According to optB88-vdW, GdH$_2$NO$_5$ (space group P2$_1$) (remark: in its own antiferromagnetic order) has a magnetic moment of 0.00 μB per atom.
At the RPBE level, brannerite-type magnesium metavanadate (remark: it relaxed far from the starting structure) shows a computed least direct gap of 2.90 eV.
According to PBE, NaCl-type strontium telluride has a bulk modulus of 32 GPa. When it is measured, the bulk modulus is 40 GPa.
At the PBEsol level, hcp Tc (space group P63/mmc) shows a bulk modulus of 327 GPa. Experiment gives Tc (P63/mmc) a bulk modulus of 281 GPa (hcp, polycrystal, 298 K).
According to revPBE, osmium (Os) (space group P6$_3$/mmc) has a bulk modulus of 390 GPa. Experiment gives Os (P63/mmc) a bulk modulus of 405.2 GPa (300 K).
According to BLYP, rock-salt LiBr (space group Fm-3m) has a TO phonon at Γ of 77.8 cm⁻¹. Experimentally, it has a zone-centre TO phonon of 170.9 cm⁻¹ (300 K).
At the vdW-DF-cx level, monoclinic germanium phosphide shows a formation energy of -0.02 eV per atom. As measured, it has a formation enthalpy of -21 kJ/mol (298.15 K).
According to PBEsol, sodium ytterbium sulfide (NaYbS$_2$) (space group R$\bar{3}$m) has a volume of 21.5 Å³ per atom. Experimentally, NaYbS2 (R-3m) has a volume of 22.07 Å³/atom (diffraction).
At the PBEsol level, Cl$_7$Nb$_3$Se$_5$ (space group P2$_1$/m) shows a volume of 25.9 Å³ per atom. When it is measured, the volume is 24.81 Å³/atom (diffraction).
According to r²SCAN+D4, chalcopyrite zinc silicon arsenide has a computed least direct gap of 1.41 eV. As measured, ZnSiAs2 (I-42d) has a smallest direct gap of 2.13 eV (chalcopyrite, 298 K).
At the LAK level, B$_3$CsGeO$_7$ (space group Pna2$_1$) shows a volume of 13.8 Å³ per atom. In experiments on it, the volume is 13.69 Å³/atom (293 K, diffraction).
According to B3LYP, EuF2 (space group Fm-3m) has an elastic constant C33 of 117 GPa, an elastic constant C44 of 28.8 GPa and an elastic constant C66 of 28.8 GPa. As measured, it has a C44 of 29.91 GPa (single crystal).
At the MS2 level, cubic pyrochlore Cd$_2$O$_7$Re$_2$ shows a lattice constant a of 10.221 Å. As measured, it has a = 10.226 Å (cubic pyrochlore, 300 K, powder X-ray diffraction).
According to LAK, tetragonal AGS has a volume of 22.7 Å³ per atom. In experiments on AgGaS2 (I-42d), the volume is 21.30 Å³/atom (diffraction).
At the LDA level, CaB$_3$O$_3$(OH)$_5$·4H$_2$O (space group P2$_1$/c) shows an elastic constant C33 of 79.3 GPa, an elastic constant C44 of 30.5 GPa and an elastic constant C66 of 22.6 GPa.
At the PBE0 level, tetrapotassium hexaniobate (K$_4$Nb$_6$O$_{17}$) (space group Pna2$_1$) shows a formation energy of -2.69 eV per atom.